Computed values

We ran PBEsol+D3 on 6H-ZnS (remark: without LO-TO splitting) and found that its highest-frequency Γ mode without LO–TO splitting is 364 cm⁻¹. In experiments on ZnS (F-43m), the highest zone-centre phonon is 277 cm⁻¹ (Raman scattering at room temperature).
We ran PET-OMat-S (machine-learned potential) on Al3PAsSb in P3m1 (remark: without LO-TO splitting) and found that its highest-frequency Γ mode without LO–TO splitting is 409 cm⁻¹.
When delafossite YCuO2 in R-3m (+0.5% uniaxial strain along [0001]) is calculated with GGA-PBE (remark: without LO-TO splitting), the highest-frequency Γ mode without LO–TO splitting is 645 cm⁻¹.
We ran GGA-PBE on ordered Zr0.5Ti0.5Si0.5Ge0.5 in Pmmm (remark: without LO-TO splitting) and found that its highest-frequency Γ mode without LO–TO splitting is 354 cm⁻¹.
We ran GGA-PBEsol on zincblende GaBi (remark: without LO-TO splitting) and found that its highest-frequency Γ mode without LO–TO splitting is 182 cm⁻¹.
We ran GGA-PBEsol on cubic KTaO3 ((001) biaxial strain, ε = -3%) (remark: without LO-TO splitting) and found that its highest-frequency Γ mode without LO–TO splitting is 648 cm⁻¹. In experiments on unstrained KTaO3 (cubic perovskite, Pm-3m), the highest zone-centre phonon is 838 cm⁻¹ (232 K, infrared reflectance).
When CdHgPBr in Pmm2 (+0.5% strain applied along the [010] axis) is calculated with MACE-MPA-0 (machine-learned potential) (remark: without LO-TO splitting), the highest-frequency Γ mode without LO–TO splitting is 356 cm⁻¹.
We ran PBE+D4 on Ga2AlPAs2 in I-4m2 (remark: without LO-TO splitting) and found that its highest-frequency Γ mode without LO–TO splitting is 395 cm⁻¹.
We ran GGA-PBEsol on KNbO3 in Pm-3m (+2.4% uniaxial strain along [111], other dimensions held) (remark: without LO-TO splitting) and found that its highest-frequency Γ mode without LO–TO splitting is 478 cm⁻¹. Experimentally, unstrained KNbO3 (cubic, Pm-3m) has a highest zone-centre phonon of 826 cm⁻¹ (710 K, LO3 mode, IR reflectance).
We ran GGA-PBEsol on ordered Hg0.8Zn0.2Se0.2Te0.8 in I-4 (remark: without LO-TO splitting) and found that its highest-frequency Γ mode without LO–TO splitting is 195 cm⁻¹.
When a two-dimensional (2D) nanosheet of GeSb2Te4 is calculated with GGA-PBE (remark: without LO-TO splitting), the highest-frequency Γ mode without LO–TO splitting is 182 cm⁻¹.
When CsCl-type AuZn is calculated with GGA-PBEsol (remark: without LO-TO splitting), the highest-frequency Γ mode without LO–TO splitting is 143 cm⁻¹.
When MgZnO2 in R-3m is calculated with GGA-PBEsol (remark: without LO-TO splitting), the highest-frequency Γ mode without LO–TO splitting is 535 cm⁻¹.
When cubic CsPbF3 in Pm-3m (+1% uniaxial strain along [001], other dimensions held) is calculated with GGA-PBEsol (remark: without LO-TO splitting), the highest-frequency Γ mode without LO–TO splitting is 159 cm⁻¹.
We ran GGA-PBEsol on YMnC in P4/nmm (remark: without LO-TO splitting) and found that its highest-frequency Γ mode without LO–TO splitting is 564 cm⁻¹.
When magnesite (MgCO3) in R-3c ((0001) biaxial strain, ε = +2%) is calculated with PET-MAD-S 1.6 (machine-learned potential) (remark: without LO-TO splitting), the highest-frequency Γ mode without LO–TO splitting is 1423 cm⁻¹. Measurements on unstrained MgCO3 (R-3c) find a highest zone-centre phonon of 1446 cm⁻¹ (single crystal, Raman).
When a two-dimensional (2D) nanosheet of NbSSe (in-plane ε_xx = ε_yy = +3%) is calculated with GGA-PBE (remark: without LO-TO splitting), the highest-frequency Γ mode without LO–TO splitting is 335 cm⁻¹.
When half-Heusler YPtBi is calculated with r²SCAN (remark: without LO-TO splitting), the highest-frequency Γ mode without LO–TO splitting is 162 cm⁻¹.
We ran PET-OMat-S+D3(BJ) (machine-learned potential) on Lu2Si2O7 in C2/m (on the lattice of Sc2Si2O7) (remark: without LO-TO splitting) and found that its highest-frequency Γ mode without LO–TO splitting is 1156 cm⁻¹.
We ran GGA-PBEsol on KInSn in F-43m (remark: without LO-TO splitting) and found that its highest-frequency Γ mode without LO–TO splitting is 168 cm⁻¹.
We ran GGA-PBEsol on HfSnO4 in Cmmm (-2.4% uniaxial strain along [100]) (remark: without LO-TO splitting) and found that its highest-frequency Γ mode without LO–TO splitting is 787 cm⁻¹.
We ran GGA-PBEsol on ScCrH2 in Pmmm (-1% uniaxial strain along [001]) (remark: without LO-TO splitting) and found that its highest-frequency Γ mode without LO–TO splitting is 1465 cm⁻¹.
We ran PET-OMat-S (machine-learned potential) on Ru3Ni in P-6m2 ((0001) biaxial strain, ε = +3%) (remark: without LO-TO splitting) and found that its highest-frequency Γ mode without LO–TO splitting is 268 cm⁻¹.
When GaAlNP in Pmm2 is calculated with GGA-PBEsol (remark: without LO-TO splitting), the highest-frequency Γ mode without LO–TO splitting is 573 cm⁻¹.